DFT results

Ca<sub>4</sub>RhAg intermetallic (space group P4/mmm) by r2SCAN => average volume per atom 29.7 Å³/atom
Sc3AlN (space group Cmmm) by r2SCAN => average volume per atom 17.3 Å³/atom
VC10O6N3H8 (space group C2) by r²SCAN+rVV10 => average volume per atom 9.7 Å³/atom [observed: volume = 10.31 Å³/atom (293 K, diffraction)]
AgCuOS (space group P2<sub>1</sub>/m) by r2SCAN => average volume per atom 15.2 Å³/atom
Li2SrGeSe4 (space group I-42m) by r2SCAN => average volume per atom 24.3 Å³/atom
Y<sub>2</sub>RhIn<sub>8</sub> intermetallic (space group P4/mmm) by r2SCAN => average volume per atom 23.4 Å³/atom
sodium protactinium uranium nitride (Na<sub>3</sub>Pa<sub>3</sub>UN<sub>8</sub>) (space group R-3m) by r2SCAN => average volume per atom 16.4 Å³/atom
Ni<sub>5</sub>Ir intermetallic (space group Cm) by r2SCAN => average volume per atom 11.3 Å³/atom